DFT results

NaAlSe2 (C2/c, monoclinic) (-1.6% (001) biaxial strain) was studied in GLLB-SC, where its calculated minimum direct band gap equals 4.923 eV.

Within SCAN0, Cs2KRbPt2C4 (Cm) (-1% biaxial strain in the (010) plane) is found to have a calculated minimum direct band gap of 2.549 eV.

PbAl2ZrO6 (P-3m1) was studied in HSE06, where its calculated minimum direct band gap equals 2.352 eV.

Within LDA (VWN), Si3Ge2Sn (I-4m2) (remark: doubtful: the gap is so narrow that the bands may be crossed or inverted) is found to have a calculated minimum direct band gap of 0.136 eV.

CaC2-type BaO2 (uniaxial ε_[100] = -3%, ε⊥ = 0) was studied in GAM, where its calculated minimum direct band gap equals 2.390 eV.

SeOF2 (P21/m, monoclinic) (pressurized to 3 GPa) was studied in PBEsol+D3, where its calculated minimum direct band gap equals 3.975 eV.

Within HSE06, h-BN (+1.5% [0001]/[1-100] shear strain) is found to have a calculated minimum direct band gap of 6.000 eV. As measured, BN (hexagonal (h-BN), P63/mmc) has a smallest direct gap of 6.45 eV (film, doped, 300 K, photocurrent excitation spectroscopy).

ZnTe (F-43m, cubic) (uniaxial strain ε = +1% along [111]) was studied in CAM-B3LYP, where its calculated minimum direct band gap equals 4.677 eV. In the lab, unstrained ZnTe (zinc blende, F-43m) shows a band gap of 2.25 eV.

NaLuO2 (P63/mmc, hexagonal) (uniaxial strain ε = -1% along [1-100]) was studied in HLE17, where its calculated minimum direct band gap equals 5.629 eV.

Li3TaSe4 (P-43m, cubic) (same cell size and shape as Li3VSe4) was studied in LDA, where its calculated minimum direct band gap equals 2.820 eV.

Cs4AgI3 (Cmmm, orthorhombic) (pressurized to 8 GPa) was studied in HISS+SOC, where its calculated minimum direct band gap equals 1.282 eV.

Within HSE06, Sn3Se2I2 (C2/m, monoclinic) is found to have a calculated minimum direct band gap of 0.884 eV.

Within HSEsol, GeSi2 (Imma, orthorhombic) (-1% (001) biaxial strain) is found to have a calculated minimum direct band gap of 1.485 eV.

Cu3PS4 (Pmn21, orthorhombic) was studied in AM05, where its calculated minimum direct band gap equals 1.187 eV.

Within HSE06, Si4C3Ge (I-42m, tetragonal) (uniaxial strain ε = +0.8% along [001]) is found to have a calculated minimum direct band gap of 0.877 eV.

Within HSE06, SnSi2 (P2/m) is found to have a calculated minimum direct band gap of 0.458 eV.